When Zr₂CrHf₂Mn [Cmcm, #63] (in the Zr₂CrTi₂Mn lattice) is calculated with PBEsol, the nearest-neighbor distance averaged over all atoms is 2.575 Å and the mean Hf-site bond distance (CN = 12) is 2.810 Å.
We ran GW (G0W0@HSE06) on GeH4 [C2/c] (at 2 GPa) and found that its calculated electronic band gap is 8.0 eV.
We ran r²SCAN on V₅W₂ [R-3m, #166] (in the Ta₅W₂ lattice) and found that its density of electronic states g(E) within roughly 0.2 eV on either side of the Fermi level is 1.431 states/eV per atom.
We ran r²SCAN on La2Au6In [Fm-3m] and found that its volumetric mass density is 12.43 g/cm³, its nearest-neighbor distance averaged over all atoms is 2.844 Å, its length of lattice vector a is 9.441 Å and its mean La-site bond distance (CN = 12) is 3.355 Å.
We ran SevenNet-l3i5 (machine-learned potential) on SnPb3STe3 [P3m1] (remark: without LO-TO splitting) and found that its ω_max(Γ) is 213 cm^-1.
When MgV₃N [Pm-3m, #221] is calculated with r²SCAN, the E_f is -0.4 eV per atom.
We ran HSE06 on Ni12AlBi3 [P4/mmm] and found that its cell volume per atom is 13 A^3/atom.
We ran PBEsol on ZrNi₂Sb [P6₃/mmc, #194] and found that its density of electronic states g(E) within roughly 0.2 eV on either side of the Fermi level is 0.743 states/eV per atom, its isotropic shear modulus μ (Hill approximation) is 68.98 GPa, its Hill-averaged Young's modulus is 181.6 GPa, its elastic constant C11 is 269.8 GPa, its elastic constant C12 is 147.6 GPa and its elastic constant C13 is 109.3 GPa.
When Ir₂CuAl₄ [R-3m, #166] (+1% biaxial strain parallel to (0001)) is calculated with PBEsol, the cell volume per atom is 15 A^3/atom.
We ran HISS on FeCo₃Pt₃ [Cm, #8] and found that its density of electronic states g(E) within roughly 0.2 eV on either side of the Fermi level is 0.265 states/eV per atom, its spin polarization around the Fermi energy is -12.58 % and its maximum atom-resolved spin moment is 3.461 Bohr magnetons.
We ran PET-OMat-S (machine-learned potential) on MgLa₃N [Pmmm, #47] (-1% biaxial strain parallel to (010)) and found that its strain-induced change in total energy is 1.368 meV atom⁻¹ and its mean in-plane stress σ_∥ (positive = tensile) is -0.795 GPa.
When NbMo₂CrN₄ [P3m1, #156] is calculated with r²SCAN, the density of electronic states g(E) within roughly 0.2 eV on either side of the Fermi level is 0.528 states/eV per atom.
We ran PBEsol on FePt₆Cd [P4/mmm, #123] and found that its magnetization M is 0.5 μB per atom.
We ran PET-OMat-S+D3(BJ) (machine-learned potential) on Sn₄TiS₄Se₆ [P3m1, #156] and found that its isotropic shear modulus μ (Hill approximation) is 18.05 GPa, its Hill-averaged Young's modulus is 46.57 GPa, its elastic constant C11 is 108.9 GPa, its elastic constant C12 is 42.34 GPa, its elastic constant C13 is 15.18 GPa and its elastic constant C33 is 34.24 GPa.
When SrCa7Ni4 [P1] (+1.5% biaxial strain in the (100) plane) is calculated with PBEsol, the calculated electronic band gap is 0.0 eV.
Experiment gives unstrained Ti3AlN (cubic, Pm-3m) a = 4.112 Å. When perovskite Ti₃AlN (-3% biaxial strain parallel to (111)) is calculated with r²SCAN, the length of lattice vector a is 4.088 Å, the volumetric mass density is 4.501 g/cm³, the nearest-neighbor distance averaged over all atoms is 2.200 Å, the minimum first-shell coordination distance d_min of N is 2.044 Å, the longest N bond length in the first coordination shell is 2.044 Å and the strain component in the direction normal to (111) is 3.753 %.
When Co4Cu3 [I4/mmm] (-1% uniaxial strain along [100]) is calculated with MEAM (force field), the cell volume per atom is 11 A^3/atom.
When NOClF₄ [I4cm, #108] (under an applied pressure of 0.5 GPa) is calculated with HSE06+D3, the cell volume per atom is 14 A^3/atom.
When MnCr₂O₈ [P-3, #147] (parallel spins) is calculated with rev-vdW-DF2, the maximum atom-resolved spin moment is 2.502 Bohr magnetons.
When Ru7Ni3 [C2/m] is calculated with HSE06, the density of electronic states g(E) within roughly 0.2 eV on either side of the Fermi level is 0.830 states/eV per atom.
When Cd₄Mg₃S₂Se₅ [R3m, #160] (-1.2% biaxial strain parallel to (11-20)) is calculated with SevenNet-l3i5+D3(BJ) (machine-learned potential), the strain-induced change in total energy is 2.298 meV atom⁻¹ and the mean in-plane stress σ_∥ (positive = tensile) is -1.492 GPa.
When MnFe₅Co₂ [I4/mmm, #139] is calculated with PET-OMat-S (machine-learned potential), the wavenumber of the lowest-lying optical phonon at the Brillouin zone centre (negative if imaginary) is 162.4 cm^-1.
When Fe₆PtPd [Fm-3m, #225] ([001] axis strained uniaxially by +1.5%) is calculated with PBEsol, the density of electronic states g(E) within roughly 0.2 eV on either side of the Fermi level is 1.096 states/eV per atom, the spin polarization around the Fermi energy is -58.61 %, the maximum atom-resolved spin moment is 2.633 Bohr magnetons, the magnetocrystalline anisotropy energy (positive for an easy axis) is -0.027 meV atom⁻¹, the MAE per unit volume (positive for easy-axis anisotropy) is -0.348 MJ/m³ and the orbital magnetic moment μ_L of the most magnetic species is 0.072 Bohr magnetons.
We ran PBEsol on Ag₃SO₃F₃ [R3, #146] (remark: doubtful: it relaxed to a cell whose proportions differ from the given one's by over 8%) and found that its E_f is -0.9 eV per atom.
Experiment gives USb2 (P4/nmm) a volume of 26.59 Å³/atom (diffraction). When uranium diantimonide [Pnma, #62] is calculated with PBEsol, the cell volume per atom is 26 A^3/atom.
We ran MVS on RbEuSe₂ [R-3m, #166] and found that its magnetization M is 1.5 μB per atom.
We ran PBEsol on RaNi2Bi2 [I4/mmm] and found that its E_f is -0.3 eV per atom.
When Ti₆Ga₂C [P4/mmm, #123] is calculated with PBEsol, the bulk modulus K is 142 GPa.
When ZrCrIr₆ [P4/mmm, #123] is calculated with PBEsol, the E_f is -0.4 eV per atom.
When MnCo₂B₄ [Immm, #71] (up-up-down-down magnetic structure) is calculated with rMS-RPBEl, the magnetization M is 0.0 μB per atom.
We ran r²SCAN on ZrSnSi₂O₈ [I-4, #82] (-1.5% biaxial strain parallel to (001)) and found that its length of lattice vector a is 4.634 Å, its unit cell dimension c is 10.83 Å, its volumetric mass density is 5.629 g/cm³, its nearest-neighbor distance averaged over all atoms is 1.717 Å, its minimum first-shell coordination distance d_min of Si is 1.639 Å and its longest Si bond length in the first coordination shell is 1.648 Å.
When AgSn2Te3 [Immm] is calculated with r²SCAN, the length of lattice vector a is 4.381 Å, the cell parameter along the b axis is 6.150 Å, the unit cell dimension c is 13.00 Å, the volumetric mass density is 6.903 g/cm³ and the nearest-neighbor distance averaged over all atoms is 3.053 Å.